Calculated properties

DFT (r2SCAN) run on KICl [No. 8] finished: compression modulus = 9 GPa
SevenNet-l3i5 (machine-learned potential) run on Tb2B [No. 166] (remark: doubtful: it relaxed to a cell whose proportions differ from the given one's by over 8%) finished: compression modulus = 33 GPa
DFT (PBEsol) run on Hg2ZnSeTe2 [No. 44], -1.2% uniaxial strain along [100] finished: strain energy = 0.642 meV per atom, stress along the uniaxial loading direction (positive for tension) = -0.568 GPa
rVV10 run on MgV2Br6 [No. 12] (remark: not the ground state; without LO-TO splitting) finished: highest phonon wavenumber at q = 0 (without LO–TO splitting) = 264 cm^-1
DFT (r2SCAN) run on Pt2Ag5 [C2/m] finished: average DOS within approximately ±0.2 eV of the Fermi level = 0.296 states/eV per atom
hybrid DFT (HSE06) run on AlHf4N4 [No. 87], at 16 GPa finished: V/N = 11.5 Å3/atom
rev-vdW-DF2 run on ScSI [No. 166] finished: computed min. direct gap = 1.717 eV
DFT (PBEsol) run on Li2ReCl6 [R-3] finished: largest local spin magnetic moment μ_spin = 2.493 μB
r²SCANh run on Rb2ClBr [P4/mmm] finished: computed VBM–CBM gap = 5.78 eV
hybrid DFT (HSE06) run on MgGa2Se4 [P-42m] finished: computed VBM–CBM gap = 2.22 eV; vs experimental value: MgGa2Se4 (defect chalcopyrite-like, tetragonal, I-4): band gap = 2.96 eV (powder, 300 K, UV-Vis-NIR diffuse reflectance)
DFT (r2SCAN) run on In3GaAsPSb2 [No. 8] finished: computed VBM–CBM gap = 0.00 eV
MS2 run on Ta2Si3C4Ge [I-4m2], -4.5% biaxial strain in the (110) plane finished: average DOS within approximately ±0.2 eV of the Fermi level = 0.512 states/eV per atom
DFT (PBEsol) run on NaRhSe2 [No. 164] finished: computed min. direct gap = 0.718 eV
DFT (r2SCAN) run on In6WO12 [R-3], -3.6% uniaxial strain along [0001] finished: lattice parameter along the a axis = 9.640 angstrom, lattice parameter c = 8.628 angstrom, ρ_calc = 7.639 g cm⁻³, ⟨dNN⟩ = 2.026 angstrom, min. In–1NN distance = 2.088 angstrom, first-shell In bond distance (max.) = 2.302 angstrom; vs experimental value: unstrained In6WO12 (rhombohedral, R-3): a = 9.48, c = 8.941 Å (powder, X-ray diffraction)
DFT (r2SCAN) run on Cs3Na3P2 [No. 166] finished: formation energy from the elements = -0.36 eV per atom
DFT (PBEsol) run on GaAl4As4Sb [I-4m2] finished: average electron effective mass = 0.11 mₑ
DFT (PBEsol) run on RhPt3Zn4 [No. 123] finished: lattice parameter along the a axis = 4.258 angstrom, lattice parameter c = 6.036 angstrom, ρ_calc = 14.41 g cm⁻³, ⟨dNN⟩ = 2.602 angstrom
HSE06+BSE run on YSbO2F2 [No. 115] finished: median ħω of optical transitions = 6.173 eV
hybrid DFT (HSE06) run on MoNiCu [No. 187] finished: average DOS within approximately ±0.2 eV of the Fermi level = 0.258 states/eV per atom, mean Fermi velocity ⟨vF⟩ = 5.962 10⁵ m/s, GH = 103.6 GPa, Young's modulus (Voigt–Reuss–Hill average) = 270.4 GPa, elastic stiffness constant C11 = 389.5 GPa, elastic stiffness constant C12 = 170.6 GPa
AM05 run on Cs2WBr6 [No. 225] (remark: doubtful: a missing or small moment may come from starting with too little spin, or none) finished: V/N = 33.0 Å3/atom; vs experimental value: volume = 34.34 Å³/atom (diffraction)
DFT-LDA run on AgAlSnS4 [No. 82] finished: lowest zone-centre optic mode frequency (negative when imaginary) = 63.71 cm^-1
hybrid DFT (HSE06) run on TlAsF6 [No. 166], on the lattice of TlSbF6 finished: computed VBM–CBM gap = 6.51 eV
DFT (PBEsol) run on ZnC4H4SeS3 [P1], at 2 GPa finished: total (electronic + ionic) dielectric constant = 5.4
DFT (r2SCAN) run on Mg4CdSe5 [R3m] finished: formation energy from the elements = -1.32 eV per atom